First-principles data

compound  symmetry  case  functional  mean atomic volume [Å^3/atom]  measured
Ag1 Al6 Ni1 Pt2  P3m1, trigonal  -  r2SCAN meta-GGA  16  -
A15 Cr3Ir  -  under 5 GPa pressure  rMS-RPBEl  12  Cr3Ir (Pm-3n) at ambient pressure: volume = 12.71 Å³/atom (diffraction)
Ba2CdSe3  Pnma  -  DFT (PBEsol)  30  volume = 30.79 Å³/atom (diffraction)
Ba2 Fe1 Pt1 Zn6  Fm-3m, cubic  under 2 GPa pressure  PET-MAD-S 1.6 (machine-learned potential)  21  -